First-principles data

Within SOGGA, ZnMnAsO (P4/nmm) (spins up-up-down-down) is found to have a calculated energy band gap of 0.00 eV.
Ag4Hg5Al (P4/mmm) was studied in LAK, where its electronic density of states near the Fermi level (within about 0.2 eV) equals 0.276 states/eV per atom.
SnZn₂GeAs₄ (Fmm2) was studied in HSE, where its calculated energy band gap equals 0.45 eV.
LiNbIrAl (P-43m) was studied in r²SCAN, where its average volume per atom equals 14.3 Å³ per atom.
Within HSE, B8 barium oxide (16 GPa) is found to have a unit cell dimension a of 3.577 Å, a lattice parameter c of 6.312 Å, a density of 7.281 g/cm^3, an average nearest-neighbor distance of 2.599 Å, a shortest Ba nearest-neighbour distance of 2.599 Å and a largest Ba–ligand distance in the first coordination shell of 2.599 Å. Experimentally, BaO (Fm-3m) at ambient pressure has a density of 5.992 g/cm³.
Within CHGNet 0.3.0 (machine-learned potential), AlIn₂MnO₆ (R3) is found to have a softest optical mode frequency at q = 0 (negative if unstable) of -279.7 cm-1.
GeSeS (P4̄m2) was studied in rev-vdW-DF2 (remark: doubtful: the cell is unstable against strain in DFT), where its bulk modulus B_0 equals 32 GPa.
NaInTiF6 (P312) was studied in GGA-PBEsol, where its bulk modulus B_0 equals 25 GPa.
HfAu₂Cs₂Se₄ (C222) (constrained to the Cs₂Ag₂HfSe₄ lattice) was studied in SCAN, where its hole effective mass m_h* harmonically averaged over directions equals 0.585 mₑ.
MoAl₂C₂ (P6̄m2) was studied in GGA-PBEsol, where its average volume per atom equals 11.7 Å³ per atom.
Within HSE, Ga₈P₇Sb (I4̄2m) (remark: doubtful: it includes the strain energy of another functional's geometry) is found to have an E_form of -0.44 eV atom⁻¹.
Within PET-OMat-S (machine-learned potential), γ′-trinickel aluminide (-0.8% strain applied along the [111] axis) is found to have an E_strained − E_unstrained of 0.693 meV per atom and a σ_uniaxial (tensile > 0) of -2.516 GPa.
Ni₄Ti₃Mg (R3̄m) was studied in SevenNet-0 (machine-learned potential), where its Hill-averaged shear modulus G_H equals 25.66 GPa, its Young's modulus E in the Hill approximation equals 72.53 GPa, its elastic constant C11 equals 183.0 GPa, its elastic constant C12 equals 126.6 GPa, its elastic constant C13 equals 121.5 GPa and its elastic constant C33 equals 154.9 GPa.
Within r²SCAN, brownmillerite barium indate (-2% strain applied along the [010] axis) is found to have a unit cell dimension a of 16.89 Å, a b of 6.022 Å, a lattice parameter c of 6.004 Å, a density of 6.356 g/cm^3, an average nearest-neighbor distance of 2.212 Å and a shortest Ba nearest-neighbour distance of 2.644 Å. Experiment gives Ba2In2O5 (Ima2) a = 16.754, b = 6.105, c = 5.973 Å (diffraction, on the paper's own axes).
NbVO₅ (P4/nmm) (+0.75% strain applied along the [100] axis) was studied in optB88-vdW, where its average volume per atom equals 13.4 Å³ per atom.
PdPt₇ (Fm3̄m) was studied in EAM (force field), where its softest optical mode frequency at q = 0 (negative if unstable) equals 69.72 cm-1.
Within r²SCAN, Rb₂N₂F (C2/m) is found to have an E_form of -1.26 eV atom⁻¹.
Within GGA-PBEsol, CoAu3In2 (Cm) is found to have an average distance from the Au site to its 12 nearest neighbors of 3.018 Å.
Within PET-MAD-S 1.6 (machine-learned potential), AlAuBaH₆ (F4̄3m) is found to have an E_form of -0.15 eV atom⁻¹.
FeNi (P4₂/mmc) (starting symmetry: Pmmm) was studied in r²SCAN+rVV10 (remark: doubtful: it includes the strain energy of another functional's geometry), where its energy per atom referenced to the P42/mmc structure equals -1.20 meV per atom.
Within GGA-PBEsol, Bi₃Ni₂MnS₆ (C2/m) is found to have a net magnetic moment μ of 0.10 μB per atom.
Within SOGGA11, Ti₃SbO₂ (P3̄m1) (6 GPa) is found to have an average volume per atom of 12.8 Å³ per atom.
Within HISS, Ta₂HfSiC₄ (P3m1) is found to have a bulk modulus B_0 of 204 GPa.
Ga₃Rh₄Sc (R3̄m) was studied in HSE, where its average volume per atom equals 14.1 Å³ per atom.